{"compound": "rock-salt BaS", "method": "DFT-LDA", "calculated electronic band gap [eV]": 1.9, "measured": "band gap 3.78 eV (rock salt, indirect)"}
{"compound": "zinc-blende CdTe", "space_group": "F-43m", "system": "+0.75% biaxial strain in the (111) plane", "method": "GGA-PBEsol", "calculated electronic band gap [eV]": 0.6, "measured": "unstrained CdTe (F-43m): band gap 1.5 eV (bulk)"}
{"compound": "Al2GaP2As", "space_group": "No. 156", "system": "(0001) biaxial strain, ε = +3%", "method": "DFT-LDA", "calculated electronic band gap [eV]": 1.0}
{"compound": "trigonal Mg3Sb2", "system": "under an applied pressure of 2 GPa", "method": "GW (G0W0 from PBE)", "calculated electronic band gap [eV]": 0.5, "measured": "Mg3Sb2 (P-3m1) at ambient pressure: band gap 0.82 eV (0 K)"}
{"compound": "rock-salt MgSe", "space_group": "No. 225", "method": "DFT-LDA", "calculated electronic band gap [eV]": 1.7, "measured": "MgSe (zinc blende, F-43m): band gap 4.05 eV (300 K)"}
{"compound": "K2PdC2", "space_group": "P-3m1", "system": "+1.5% uniaxial strain along [0001], other dimensions held", "method": "GLLB-SC", "calculated electronic band gap [eV]": 3.4, "measured": "K2PdC2 (P-3m1): optical gap 2.55 eV (at the absorption edge's inflection point, at an unstated temperature, by diffuse reflectance, on a powder)"}
{"compound": "rock-salt PbTe", "method": "PBE0", "calculated electronic band gap [eV]": 1.4, "measured": "band gap 0.29 eV (powder, diffuse reflectance)"}
{"compound": "MgPb3Se4", "space_group": "Pm-3m", "method": "SCAN", "remark": "doubtful: the gap is so narrow that the bands may be crossed or inverted", "calculated electronic band gap [eV]": 0.1}
{"compound": "IrO2", "space_group": "No. 136", "method": "PBE+SOC", "calculated electronic band gap [eV]": 0.0, "measured": "band gap 0 eV (rutile, metallic, no gap)"}
{"compound": "CuAu-ordered In0.5Ga0.5P", "system": "(001) biaxial strain, ε = -1.5%", "method": "LAK", "calculated electronic band gap [eV]": 1.7, "measured": "In0.5Ga0.5P (phase not stated): band gap 1.83 eV (p-type layer in tandem cell)"}
{"compound": "CdCl2", "space_group": "No. 166", "system": "+2.4% [11-20] uniaxial strain, lateral dimensions fixed", "method": "HSE06@PBE", "calculated electronic band gap [eV]": 4.6, "measured": "unstrained CdCl2 (R-3m): band gap 6.4 eV (single crystal, near-normal-incidence reflectance)"}
{"compound": "CuCl", "space_group": "No. 216", "system": "cell parameters taken from CuBr", "method": "GLLB-SC", "calculated electronic band gap [eV]": 2.3, "measured": "unstrained CuCl (F-43m): band gap 3.3 eV"}